Simulation summary

Q: What does HSE give for In2CoSc3 [P4/mmm] (-2.4% biaxial strain in the (110) plane)?
A: The computed band-gap energy is 0.00 eV.

Q: What does r²SCAN give for MoN [P63/mmc] (-2.4% biaxial strain in the (10-10) plane)?
A: The unit-cell edge length c is 11.12 Å, the calculated density is 9.428 g/cc, the mean nearest-neighbor separation is 2.126 Å, the shortest Mo nearest-neighbour distance is 2.109 Å, the longest Mo–X distance (X = first-shell neighbor) is 2.186 Å and the ε⊥ (normal to the (10-10) plane) is 1.787 %.
As measured, unstrained MoN (hexagonal) has a density of 9.18 g/cm³ (theoretical (full) density).

Q: What does PET-OMAD-S (machine-learned potential) give for Al5Zr4B3 [P-6m2]?
A: The elastic-constant Debye temperature TD is 549.6 K.

Q: What does MACE-MPA-0 (machine-learned potential) give for VTiSiC3 [P3m1]?
A: The incompressibility is 142 GPa.

Q: What does DD-RSH-CAM give for BeTe [F-43m] (+0.5% uniaxial strain along [001])?
A: The computed band-gap energy is 2.87 eV.
Experimentally, unstrained BeTe (F-43m) has a band gap of 2.8 eV.

Task: estimate the r²SCAN result for CuSc3O6 [P-1].
Answer: Hill-averaged shear modulus GH 85.40 GPa, Young's modulus E in the Hill approximation 222.0 GPa, isotropic Poisson ratio (VRH) 0.300, longitudinal wave velocity of the polycrystalline aggregate 8.126 km s⁻¹ and vt (polycrystal) 4.344 km s⁻¹

Q: What does DD-r2SCANH+SOC give for LuBaO6I [P312]?
A: The computed direct band gap is 5.983 eV.

Task: estimate the GGA-PBEsol result for NaCl-type MgSe (-2.25% uniaxial strain along [111]).
Answer: V/N 20.0 A^3/atom

Task: estimate the r2SCAN+SOC result for GaZn2Cd [P4/mmm].
Answer: V/N 17.7 A^3/atom

Q: What does MS-B86bl give for WSi5C6 [P3m1]?
A: The mean density of states in a window of roughly ±0.4 eV centred on EF is 0.178 states/eV per atom.

Q: What does r²SCAN give for ScCoZn [Imma]?
A: The enthalpy of formation is -0.25 eV/atom.

Q: What does OFR2 give for LaPtAs [I41md]?
A: The V/N is 22.2 A^3/atom.

Q: What does rMS-RPBEl give for AuAg2 [Immm] (remark: doubtful: it includes the strain energy of another functional's geometry)?
A: The enthalpy of formation is -0.05 eV/atom.

Q: What does r²SCAN give for HfCu2MgTe4 [I-42m] (-2% biaxial strain in the (001) plane)?
A: The wavenumber of the lowest-lying optical phonon at the Brillouin zone centre (negative if imaginary) is 44.18 cm-1.

Q: What does GGA-PBEsol give for NbHfC [R3m]?
A: The single-crystal elastic constant C13 is 112.6 GPa, the single-crystal elastic constant C33 is 307.6 GPa, the single-crystal elastic constant C44 is 22.66 GPa, the isotropic Poisson ratio (VRH) is 0.371, the longitudinal wave velocity of the polycrystalline aggregate is 4.896 km s⁻¹ and the vt (polycrystal) is 2.215 km s⁻¹.

Task: estimate the optB88-vdW result for In5Ag [P4/mmm].
Answer: V/N 25.4 A^3/atom

Task: estimate the DSH result for ZnNaRbS2 [C2/c] (on the lattice of CsNaZnS2).
Answer: computed band-gap energy 4.32 eV

Q: What does PET-OMAD-S (machine-learned potential) give for CdZn4S3Te2 [R3m] (+0.75% biaxial strain in the (11-20) plane)?
A: The strain energy is 0.833 meV/atom and the mean in-plane stress σ∥ (positive = tensile) is 0.754 GPa.

Task: estimate the WC result for InCuS2 [R3m].
Answer: enthalpy of formation -0.46 eV/atom
When InCuS2 (I-42d) is measured, the formation enthalpy is -221.7 kJ/mol.

Q: What does HSE06+D3(BJ) give for ZrSSe [P-3m1]?
A: The computed band-gap energy is 1.00 eV.
In experiments on it, the band gap is 1.46 eV (single crystal, n-type, approximate).

Q: What does vdW-DF-cx give for CdI2-type SnSe2?
A: The computed band-gap energy is 0.64 eV.
Experiment gives it a band gap of 1.0 eV (n-type).

Task: estimate the r²SCAN result for GaInS2 [I4/mcm] (remark: without LO-TO splitting).
Answer: ω_max(Γ) 397 cm-1

Q: What does r²SCAN give for WCa3O6 [C2/m] (-3% uniaxial strain along [100]) (remark: without LO-TO splitting)?
A: The ω_max(Γ) is 833 cm-1.
When unstrained WCa3O6 (P21/c) is measured, the highest zone-centre phonon is 810 cm⁻¹ (polycrystal, Raman).

Task: estimate the rev-vdW-DF2 result for CuRu4Ta3 [Pmmm] (+3% uniaxial strain along [001]).
Answer: computed band-gap energy 0.00 eV

Q: What does evGW0@PBEsol give for PtK2S2 [Cmc21]?
A: The computed band-gap energy is 2.75 eV.

Task: estimate the PET-OMat-S (machine-learned potential) result for IrLa2Ca [R3m] (remark: without LO-TO splitting).
Answer: ω_max(Γ) 133 cm-1

Q: What does HSE give for Al3MoY2 [R-3m] (remark: doubtful: it includes the strain energy of another functional's geometry)?
A: The enthalpy of formation is -0.43 eV/atom.

Q: What does LDA give for SnSiO4 [Cmmm] (remark: without LO-TO splitting)?
A: The ω_max(Γ) is 847 cm-1.

Task: estimate the MS0 result for Ca6Te2Se3 [C2/m].
Answer: enthalpy of formation -1.76 eV/atom

Q: What does AM05 give for GaSiO3 [P-31m]?
A: The computed direct band gap is 3.904 eV.

Q: What does HSE give for GaNiV4 [Cmmm] (remark: without LO-TO splitting)?
A: The ω_max(Γ) is 303 cm-1.

Task: estimate the r2SCAN+D3(BJ) result for Cu2CaO4 [I41/a] (on the lattice of SrCu2O4).
Answer: computed band-gap energy 0.86 eV